DFT results

TaPt2Ni (I4/mmm), +2% uniaxial strain along [001]
functional: EAM (force field)
remark: doubtful: it relaxed to a cell whose proportions differ from the given one's by over 8%
strain energy: 1.490 meV per atom
stress along the uniaxial loading direction (positive for tension): 1.685 GPa

orthorhombic Cu₂PbS₂Te (Imm2, No. 44), at 1 GPa
functional: PBEsol
V/N: 23 Å3/atom

tetragonal ScRuZn₅ intermetallic (P4/mmm, No. 123), +2.4% biaxial strain in the (001) plane, other dimensions held
functional: r2SCAN
nearest-neighbor distance averaged over all atoms: 2.642 Å
shortest Sc–neighbor distance in the first coordination shell: 2.866 Å

rhombohedral Na₂Hg₂CaBi₂ intermetallic (R-3m, No. 166)
functional: PBEsol+D3(BJ)
DOS within ~0.2 eV of E_F: 0.355 states/eV per atom

trigonal MoS₂Se₄Ta₂ (P3m1, No. 156)
functional: PET-OMat-S (machine-learned potential)
remark: doubtful: it includes the strain energy of another functional's geometry
enthalpy of formation: -0.8 eV/atom

rhombohedral yttrium phosphide (Y₅P) (R-3m, No. 166)
functional: PBEsol
second-order elastic constant C33: 77.77 GPa
second-order elastic constant C44: 21.28 GPa
ν (Hill average): 0.273
longitudinal sound speed in the polycrystalline material: 4.153 km s⁻¹
polycrystalline transverse sound velocity: 2.322 km s⁻¹
Debye temperature from elastic wave velocities: 249.7 K

Cd3PdGa3Sn2 (P-62m)
functional: mBEEF
remark: doubtful: it includes the strain energy of another functional's geometry
enthalpy of formation: -0.1 eV/atom

hexagonal Cr₂N, +2% uniaxial strain along [1-100]
functional: r2SCAN
V/N: 10 Å3/atom
experimental value: unstrained Cr2N (P-31m): volume 9.97 Å³/atom (diffraction)

triclinic GeO₆SiSn (P1, No. 1), +0.8% biaxial strain in the (010) plane
functional: r2SCAN
V/N: 14 Å3/atom

monoclinic hafnium niobium telluride (Hf₂NbTe₆) (C2/m, No. 12)
functional: rVV10
remark: without LO-TO splitting
highest phonon wavenumber at q = 0 (without LO–TO splitting): 204 cm^-1

triclinic C₃H₅N₉ (P-1, No. 2), at 1.5 GPa
functional: r2SCAN+D3(BJ)-ATM
electron effective mass: 1.98 m0

Cu5AuSn2 (Amm2)
functional: PBEsol
V/N: 15 Å3/atom

monoclinic Cd₃Se₄Sn₃Te₂ (C2/m, No. 12)
functional: PET-OMAD-S (machine-learned potential)
remark: without LO-TO splitting
highest phonon wavenumber at q = 0 (without LO–TO splitting): 142 cm^-1

A15 V3Ge (Pm-3n), +1.5% uniaxial strain along [110]
functional: rSCAN
DOS within ~0.2 eV of E_F: 1.380 states/eV per atom
strain energy: 0.454 meV per atom
stress along the uniaxial loading direction (positive for tension): 1.640 GPa

Mg2Co2Pb (P4/mbm)
functional: PBEsol
V/N: 17 Å3/atom

Mg5NiIn (P4/mmm)
functional: LDA
DOS within ~0.2 eV of E_F: 0.398 states/eV per atom

triclinic C₇H₉NO₂Se (P1, No. 1), +2.4% uniaxial strain along [001]
functional: r2SCAN
theoretical min. direct gap: 4.416 eV

tetragonal gadolinium manganese silicide (GdMn₂Si₂) (I4/mmm, No. 139), +1.6% biaxial strain in the (001) plane, other dimensions held
functional: PBEsol+SOC
net magnetization: 2.1 μB per atom
experimental value: unstrained GdMn2Si2 (ThCr2Si2 type, I4/mmm): saturation moment per atom 0.874 μB (powder, 4.2 K, at 20 kOe, Faraday method)

orthorhombic LaOS (Cmce, No. 64)
functional: PBEsol
static dielectric constant: 16

orthorhombic Ni₃Fe₃Cu₂ intermetallic (Cmmm, No. 65)
functional: HSE06
DOS within ~0.2 eV of E_F: 0.291 states/eV per atom
spin polarization near E_F: -29.11 %
largest atomic spin magnetic moment: 3.322 μB

zirconium selenide (ZrSe₂), two-dimensional crystal, on the lattice of ZrS2
functional: HSE06
theoretical min. direct gap: 1.814 eV

trigonal barium strontium chromium oxide (BaSrCr₄O₈) (P-31m, No. 162)
functional: LDA
net magnetization: 0.9 μB per atom

triclinic As₄BeGe₂Hg (P1, No. 1)
functional: r2SCAN
volumetric mass density: 6.044 g/cm^3
nearest-neighbor distance averaged over all atoms: 2.370 Å
lattice parameter a: 6.892 Å
lattice parameter b: 6.897 Å
unit cell dimension c: 8.006 Å

CdZn5S6 (R3), +4.5% uniaxial strain along [11-20], other dimensions held
functional: Stillinger-Weber (force field)
strain energy: 14.73 meV per atom
stress along the uniaxial loading direction (positive for tension): 5.170 GPa